Hf3Zn5 (Cmcm) by DFT (r2SCAN) → V/N 16.8 A^3/atom
orthorhombic lithium palladium silicide (LiPd3Si2) (Imm2) by DFT (r2SCAN) → V/N 15.7 A^3/atom
Rb3CoF6 (Fm-3m) by r²SCAN+rVV10 → V/N 17.1 A^3/atom
trigonal manganese iron germanide (MnFeGe) (P-3m1) by DFT (r2SCAN) → V/N 13.1 A^3/atom
tetragonal silver copper indium telluride (AgCu7In8Te16) (I-4) by r²SCANh → V/N 30.6 A^3/atom
trigonal magnesium indium sulfide (Mg2In2S5) (P-3m1) by hybrid DFT (HSE06) → V/N 23.5 A^3/atom
triclinic LiMg6RhBe8Si16P32 (P1), without spin polarization by DFT (r2SCAN) → V/N 18.5 A^3/atom
InVCl3 (R-3) by r²SCAN+rVV10 → V/N 26.4 A^3/atom
triclinic intermetallic Mg2Pd5Pt4 (P-1) by DFT (r2SCAN) → V/N 15.2 A^3/atom
orthorhombic intermetallic ThCu6 (Pnma) by DFT (r2SCAN) → V/N 14.6 A^3/atom; vs measured: volume = 14.87 Å³/atom (diffraction)
tetragonal tantalum boride (Ta3B2) (P4/mbm) by DFT (LDA) → V/N 12.1 A^3/atom
monoclinic silver copper zirconium telluride (AgCuZrTe3) (C2/m) by r²SCAN+rVV10 → V/N 26.6 A^3/atom